First-principles data

* Lu3YO6 (R-3), fixed Lu3ScO6 cell: DFT-PBEsol mean electron effective mass 0.43 electron masses
* CuSnBi2 (I-42d): SOGGA11 density of states within about 0.2 eV of the Fermi level 0.493 states/eV per atom
* C6HBr2N3O6 (C2), at 3 gigapascals: rVV10 lowest optical phonon at the zone centre (negative if imaginary) 51.19 cm⁻¹
* tialite (Al2TiO5), under uniaxial strain of +2% in the [001] direction, other dimensions fixed: TASK theoretical smallest direct gap 4.095 eV
* MgCdSn2O4 (Cmmm), fixed MgCdZn2O4 cell: EV93 density of states within about 0.2 eV of the Fermi level 0.258 states/eV per atom
* Al2SnSi3O11 (P1): r2SCAN+D3(BJ) formation energy -2.83 eV per atom
* W4Mo3 (I4/mmm), +2% uniaxial strain along [110]: LDA (VWN) (remark: doubtful) density of states within about 0.2 eV of the Fermi level 0.515 states/eV per atom
* β-MnB, collinear uudd ordering: DFT-PBEsol lattice constant a 5.522 Å, lattice constant b 2.866 Å, lattice constant c 4.043 Å, density 6.826 g/cm³, mean distance to the nearest neighbour 1.940 Å [measured: MnB (Pnma): a = 5.56, b = 2.977, c = 4.145 Å (diffraction, on the paper's own axes), density = 6.2 g/cm³ (288 K)]
* ZrIr3Ga2 (P4/mmm), at 5 gigapascals: DFT-PBEsol density of states within about 0.2 eV of the Fermi level 0.367 states/eV per atom, shear modulus (Hill average) 97.76 GPa, Young's modulus (Hill average) 260.7 GPa, elastic constant C13 205.9 GPa, elastic constant C33 397.4 GPa, elastic constant C44 104.2 GPa
* CeAu6Si2 (P4/mmm): SevenNet-l3i5 (machine-learned potential) bulk modulus 101 GPa
* InAl2BSb4 (P-4m2): hybrid DFT (HSE06) theoretical band gap 0.45 eV
* C16H11ClO (P1): PBEsol0 theoretical band gap 3.84 eV